monoclinic ordered MgS0.6Se0.4(010) surface (Cm), t_film = 8.2 Å | r2SCAN meta-GGA | electron affinity: 2.95 eV
TiPt2TeSSe4, 2D sheet | HSE06 hybrid DFT | electron affinity: 4.46 eV
Mg2SnS3 (P-3m1), (10-10) surface, 16.4 Å film | optB86b-vdW | electron affinity: 3.36 eV
cadmium selenide, slab model of the (10-10) surface, t ≈ 8 Å, outermost Se atoms replaced with S | rVV10 | electron affinity: 4.73 eV
cubic zinc(II) selenide(110) surface, t_film = 6.0 Å | rev-vdW-DF2 | electron affinity: 3.93 eV; vs experiment: electron affinity 4.12 eV ((110) face, photoemission ionisation energy minus band gap)
chalcopyrite AgGaS2 (I-42d), (110) surface, 6.1 Å film | PBE+D3(BJ) | electron affinity: 4.10 eV
HfPt3S3Se5, sheet | DFT (PBEsol) (remark: doubtful) | electron affinity: 4.80 eV
rhombohedral GaInO3(11-20) surface (R3c), t_film = 10.5 Å | r2SCAN meta-GGA | electron affinity: 5.29 eV
3R-MoSSe (R3m), sheet, 2 layers | PBE+D2 (remark: doubtful) | electron affinity: 4.89 eV
monoclinic ordered Ge0.5Si0.5O2(010) surface (P21/c), t_film = 6.6 Å | DFT (PBE) | electron affinity: 5.57 eV
monoclinic hafnium orthosilicate(001) surface (P21/c), t_film = 5.0 Å | DFT (PBEsol) | electron affinity: 2.77 eV
In3Te2S, sheet | DFT (PBE) (remark: doubtful) | electron affinity: 4.29 eV
monoclinic SnGeS2Se2 (Pm), 2D sheet, 1-layer slab | r2SCAN+rVV10 (remark: doubtful) | electron affinity: 5.46 eV
alpha-cristobalite germanium oxide(001) surface (P41212), t_film = 7.3 Å | PBE+D3(BJ) | electron affinity: 5.90 eV
epsilon-InSe (P-6m2), sheet, 2 layers | HSE06 hybrid DFT | electron affinity: 4.29 eV; vs experiment: InSe (layered, R3m): electron affinity 4.45 eV (few layers)
monoclinic In4P2AsSb(010) surface (Cm), t_film = 10.7 Å | DFT (PBEsol) | electron affinity: 4.13 eV
In3AsSb2 (Imm2), (100) surface, 6.9 Å film | PBEsol+D3 | electron affinity: 4.27 eV
MgZnO2 (P4/mmm), (110) surface, 10.7 Å film | PBE0@PBE | electron affinity: 2.76 eV
monoclinic BiSbTe3 (P2/m), 2D sheet, 1-layer slab | PBEsol+D3(BJ) | electron affinity: 4.36 eV
monoclinic Bi4SSeTe4 (C2/m), 2D sheet, 1-layer slab | HSE06@PBE | electron affinity: 4.25 eV
cesium hexafluorobismuthate, slab model of the (11-20) surface, t ≈ 8 Å, outermost F atoms replaced with Br | HSE06@PBE | electron affinity: 5.54 eV
Nb2O5 (Pmmn), (010) surface, 19.3 Å film | HSE06@PBE | electron affinity: 3.93 eV; vs experiment: Nb2O5 (phase not stated): electron affinity 4.25 eV (from conduction band minimum versus vacuum)
rhombohedral BiSbSe3 (R3m), 2D sheet, thickness of 3 layers | DFT-LDA | electron affinity: 5.36 eV
Ga6Te2SSe3, 2D sheet | r2SCAN+D3(BJ) (remark: doubtful) | electron affinity: 3.39 eV
Ge4H, 2D sheet, Cl substitution at the outermost H sites | BLYP | electron affinity: 5.41 eV
monoclinic ordered Zr0.5Ti0.5O2(100) surface (C2/m), t_film = 5.2 Å | DFT (PBE) | electron affinity: 3.23 eV
trigonal CSi3(11-20) surface (P3m1), t_film = 8.4 Å | DFT-LDA | electron affinity: 4.73 eV
rhombohedral Cs2TiCl3Br3(11-20) surface (R3m), t_film = 11.1 Å | r2SCAN+rVV10 | electron affinity: 4.88 eV
trigonal ordered Sc0.5Ga0.5N(11-20) surface (P3m1), t_film = 5.0 Å | r2SCAN meta-GGA | electron affinity: 2.70 eV
InCu3O2 (R-3m), (0001) surface, 6.5 Å film | DFT (PBEsol) | electron affinity: 3.88 eV
In2Ga2Te3Se, sheet | r2SCAN meta-GGA (remark: doubtful) | electron affinity: 3.70 eV
SnPS3, 2D sheet | HSE06@PBE | electron affinity: 3.92 eV